First-principles data

LaScAl2O6 (I-42m) was studied in DFT-r2SCAN, where its theoretical smallest direct gap equals 3.504 eV.

Within DFT (LDA), CsK2 (P6_3/mmc) is found to have a density of states within about 0.4 eV of the Fermi level of 0.851 states/eV per atom.

Within PET-OMAD-S (machine-learned potential), In6Se7 (P21/m) (remark: without LO-TO splitting) is found to have a top optical phonon of 213 cm⁻¹.

ZrSiC2 (P6_3mc) was studied in DFT-PBEsol, where its volume equals 13.2 Å³ per atom.

Within DFT-PBEsol, rocksalt BN is found to have a bulk modulus of 401 GPa. Measurements on BN (cubic, F-43m) find a bulk modulus of 369 GPa.

HgBr (I4/mmm) (uniaxial [100] strain of -1.6%) was studied in rev-vdW-DF2, where its volume equals 30.5 Å³ per atom. Experimentally, unstrained HgBr (I4/mmm) has a volume of 30.00 Å³/atom (diffraction).

Within MACE-MPA-0 (machine-learned potential), ordered Sc0.6Ga0.2Al0.2N (R3m) is found to have an energy of formation of -1.40 eV per atom.

ordered AlP0.8As0.2 (Imm2) (uniaxial [100] strain of -3%) was studied in WC, where its volume equals 20.9 Å³ per atom.